Computed values

formula; symmetry; case; method; remark; result; measured
NiCl2; -; sheet; PBE+U; without LO-TO splitting; highest zone-center phonon frequency 286 cm-1; -
Sn4S5Se3; P3m1; +2.4% biaxial strain in the (0001) plane; GLLB-SC; -; hole mass (harmonic mean over directions) 0.715 m_e; -
anti-Ruddlesden–Popper Ca4As2O; I4/mmm; [001] axis strained uniaxially by +1%; PBEsol; -; volume 22.3 Å³/atom; -
CsInCl2; Cmcm; -; PBE; -; "lattice constant a 4.422 Å; lattice constant b 22.11 Å; lattice constant c 6.204 Å; density 3.490 g/cm³; mean distance to the nearest neighbour 3.171 Å"; -
HfZr2VSe8; R3m; under 4 GPa pressure; PBEsol; -; volume 19.6 Å³/atom; -
SnPbSe2; R-3m; (10-10) plane strained biaxially by -3.6%; HSEsol; doubtful: the step to a band edge, which was taken from another method's bands, may not hold here; calculated band gap 0.00 eV; -
SnMoS4; -; free-standing 2D crystal; LDA; -; work function 6.11 eV; -
WTiO4; Pmmm; -; vdW-DF2; -; volume 11.6 Å³/atom; -
beta-TaNO; -; [001] axis strained uniaxially by -1.2%; PET-OMAD-S (machine-learned potential); -; volume 10.5 Å³/atom; unstrained TaNO (P21/c): volume 10.76 Å³/atom (diffraction)
Si2CGe; P3m1; (0001) plane strained biaxially by +2%; GFN1-xTB (tight binding); -; "density of states within about 0.2 eV of the Fermi level 0.162 states/eV per atom; mean Fermi velocity 2.683 10⁵ m/s; energy relative to the unstrained cell 7.918 meV/atom; mean in-plane stress, positive in tension 3.506 GPa"; -
LaScO3; P3m1; -; PBEsol; -; calculated band gap 3.52 eV; LaScO3 (Pnma): band gap 6.0 eV (onset of optical conductivity)
TiW2NbO8; Pmmm; +2% uniaxial strain along [010]; PBEsol; -; "density of states within about 0.4 eV of the Fermi level 0.469 states/eV per atom; energy relative to the unstrained cell 6.527 meV/atom; uniaxial stress, positive in tension 9.836 GPa"; -